Simulation summary

trigonal GaB₃N₃P in P3m1; GW (G0W0 from PBE); calculated Eg (direct): 1.859 eV
tetragonal Cs₂AgTlCl₆ in P4/mmm; PBEsol; density of states within about 0.2 eV of the Fermi energy: 0.134 states/eV per atom
Hg3STe2 in P3m1, +0.75% uniaxial strain along [0001]; Stillinger-Weber (force field); volume: 30.6 Å^3/atom
monoclinic SiGe₅N₈ in Cc; PBE; calculated Eg (direct): 2.873 eV
monoclinic H₂NiSO₅ in C2/c, uniaxial [001] strain of -1%; PBE; distance from S to its farthest first-shell neighbor: 1.507 Å; mean transverse normal strain: 0.273 %
2H-CuInO2 in P63/mmc; LDA; calculated Eg (direct): 0.921 eV
8H-SiC; PBEsol (remark: without LO-TO splitting); highest optical phonon frequency at Γ: 943 1/cm; vs observed: SiC (3C (zinc blende), F-43m): highest zone-centre phonon = 797.5 cm⁻¹ (292 K, FTIR reflectance)
orthorhombic Ga₄P₃As in Amm2; LDA; unit-cell edge length a: 3.854 Å; unit cell dimension b: 7.708 Å; cell length c: 10.89 Å; mass density: 4.584 g cm⁻³; mean nearest-neighbour (NN) spacing: 2.347 Å
tetragonal Sn₂Si₃Ge₅ in I-4m2, +2.4% biaxial strain parallel to (001); vdW-DF (remark: doubtful); energy relative to the unstrained structure: 8.881 meV atom⁻¹
VRh3 in Pm-3m, +0.8% uniaxial strain along [001]; LDA; density of states within about 0.2 eV of the Fermi energy: 0.592 states/eV per atom; Fermi velocity averaged over the Fermi surface: 4.913 10⁵ m/s; energy relative to the unstrained structure: 0.918 meV atom⁻¹; axial stress under uniaxial loading (tensile positive): 2.871 GPa
α-Sn in Fd-3m; WC; density of states within about 0.2 eV of the Fermi energy: 0.069 states/eV per atom
rhombohedral Mn₄Te₃Se in R-3m, uniaxial [0001] strain of +1.5%; PBEsol; magnetic moment: 0.00 μB/atom
monoclinic Na₂LiCr₆O₁₃ in C2/m; r2SCAN; magnetic moment: 0.59 μB/atom
GdOBr in P4/nmm, -3% biaxial strain in the (001) plane, other dimensions held; SevenNet-l3i5+D3(BJ) (machine-learned potential) (remark: without LO-TO splitting); highest optical phonon frequency at Γ: 531 1/cm
Ho6Ni6P17 in I-43m; PBE (remark: 4f levels left out); calculated E_CBM − E_VBM over the mesh k-points only (may exceed the true Eg, taken as 0 if below 0.1 eV): 0.00 eV
monoclinic Ga₄As₃P in Cm, -1% biaxial strain parallel to (001); GFN1-xTB (tight binding); energy relative to the unstrained structure: 1.565 meV atom⁻¹; ⟨σ∥⟩ (tension positive): -1.081 GPa
orthorhombic HfVMn in Imma, uniaxial [001] strain of +2%; PBE; volume: 15.3 Å^3/atom
tetragonal WMoO₆ in P4/mmm; revPBE (remark: doubtful); density of states within about 0.2 eV of the Fermi energy: 0.117 states/eV per atom
MgZnSn2O6 in R3, -0.75% biaxial strain in the (0001) plane; PBEsol; volume: 11.3 Å^3/atom
rhombohedral Al₄C₂Ge in R3m, pressure: 1.5 GPa; PBE; (V − V0)/V0: -1.547 %
orthorhombic WPt in Pmma, -1% biaxial strain parallel to (100); CHGNet 0.3.0 (machine-learned potential); volume: 15.5 Å^3/atom
HfZr3N4 in C2/m; PBEsol (remark: without LO-TO splitting); highest optical phonon frequency at Γ: 529 1/cm
BaSrHf2O6 in P4/mmm, -1% biaxial strain in the (001) plane; PBE; volume: 14.2 Å^3/atom
rhombohedral DyY in R-3m; PET-OMat-S (machine-learned potential); minimum optical phonon frequency ω_min at the Γ point (imaginary modes negative): 54.72 1/cm